First-principles data

Crystal  Space group  System  experiment  Theory  Remark  Result
In3ScC3  #187  -  -  DFT-PBEsol  -  bulk elastic modulus 93 GPa
Al  Fm-3m  -  -  AM05  -  electronic density of states near the Fermi level (within about 0.4 eV) 0.413 states/eV per atom
Ga2AlN3  #36  O_N (next to 2 Al and 2 Ga), doped with 16.7% oxygen  -  PW91  doubtful: the moment doesn't fit the electron count, so bands are partly filled on this k-mesh  total spin moment per cell 0.514 Bohr magnetons; largest local spin magnetic moment μ_spin 0.057 Bohr magnetons
AlFe6AsN2  #121  (100) slab, t_film = 10.4 Å  -  DFT (r2SCAN)  doubtful: it includes the strain energy of another functional's geometry  surface energy per unit area 1.4 J m⁻²
CuAuSb  #25  -  -  r2SCAN+SOC  doubtful: it includes the strain energy of another functional's geometry  formation enthalpy 0.1 eV per atom
ε-SnAg3  #59  (100) slab, t_film = 9.6 Å  -  DFT-PBE  -  workfunction 4.4 eV
Mg2SnS3  Immm  -  -  optB86b-vdW  -  average electron effective mass 0.39 m_e
InScYN3  #44  (010) slab, t_film = 9.5 Å  -  r2SCAN+D3(BJ)-ATM  -  surface energy per unit area 1.2 J m⁻²
TiSiO4  #65  -  -  SCAN  doubtful: it includes the strain energy of another functional's geometry  formation enthalpy -3.1 eV per atom
SiS2  -  Se substituting for S in a sheet, 1 in 24  -  r2SCAN+D3(BJ)  -  electron affinity (EA) 3.7 eV
ZnHgSe2  #156  (11-20) slab, t_film = 6.2 Å  -  revPBE  -  electron affinity (EA) 3.9 eV
SnGeBi4Te8  #12  two-dimensional (2D) nanosheet, number of layers: 1  -  r2SCAN+rVV10  -  electron affinity (EA) 4.2 eV
TiO2-II  #60  -  TiO2 (P42/mnm): volume = 10.39 Å³/atom (300 K, diffraction)  PBE+U  -  V/N 11 Å³/atom
beta-AuTi3  #223  Zn_Au, substituted fraction x = 1/8  -  DFT (r2SCAN)  -  substitutional energy 1.1 eV
zinc-blende ZnSe  -  (110) slab, t_film = 8.1 Å  ionisation energy = 6.82 eV ((110) face, photothreshold)  DFT-PBE  -  ionization potential 5.7 eV
GeTiO3  -  Al substituting for Ge in a sheet, 1 in 6  -  DFT-PBEsol  -  total spin moment per cell 1 Bohr magnetons; largest local spin magnetic moment μ_spin 0.138 Bohr magnetons
GaTlSeTe  #160  two-dimensional (2D) nanosheet, 3 ML  -  PBEsol+D3  doubtful  workfunction 3.9 eV
NbTaN2  #187  (11-20) slab, t_film = 7.4 Å  -  PET-OMAD-S (machine-learned potential)  -  surface energy per unit area 2.6 J m⁻²
NaHg2  P6/mmm  (10-10) surface, 13.5 Å film  -  DFT-PBE  -  electronic density of states near the Fermi level (within about 0.2 eV) 0.375 states/eV per atom
GaAlN2  P3m1  Mn substituting for Al (site 1 of 2), 1 in 8  -  HSEsol  -  computed maximum gap around the Fermi energy 1.620 eV; computed electronic gap between occupied and empty levels 0.997 eV; largest local spin magnetic moment μ_spin 3.722 Bohr magnetons
Co4Mo3VSi4  #215  -  -  DFT-PBE  doubtful  electronic density of states near the Fermi level (within about 0.4 eV) 0.915 states/eV per atom; spin polarization near the Fermi level 32.59 %
Al5CuTaW  #123  -  -  DFT-PBE  doubtful  electronic density of states near the Fermi level (within about 0.4 eV) 0.357 states/eV per atom
Ti2SiGe  #47  neutral v_Ti (site 1 of 2), 32-atom supercell, elemental reference states  -  DFT-PBE  -  formation energy E_f 1.9 eV
GaInSb2  #156  -  -  PET-OMAD-S (machine-learned potential)  -  second-order elastic constant C44 18.55 GPa; νH 0.293; hardness (Vickers, empirical estimate) 3.163 GPa; longitudinal sound speed in the polycrystalline material 3.566 km s⁻¹; polycrystalline shear wave velocity 1.928 km s⁻¹; Debye temperature from elastic wave velocities 202.8 K